[HSE06+D3(BJ)] C2H8ClN5O (space group P-1), -1.5% uniaxial strain along [001]: calculated band gap = 5.89 eV
[GLLB-SC] delafossite copper gallium oxide (space group R-3m), +1.5% uniaxial strain along [11-20]: calculated band gap = 2.04 eV; vs measured: unstrained CuGaO2 (R-3m): band gap 2.55 eV (powder, optical absorption)
[DD-RSH-CAM] 2H-YCuO2, +2.4% biaxial strain in the (10-10) plane, other dimensions held: calculated band gap = 4.77 eV; vs measured: unstrained YCuO2 (phase not stated): optical gap 3.5 eV
[PBEsol+SOC] Cs2CeI6 (cesium cerium iodide) (space group Fm-3m): calculated band gap = 0.63 eV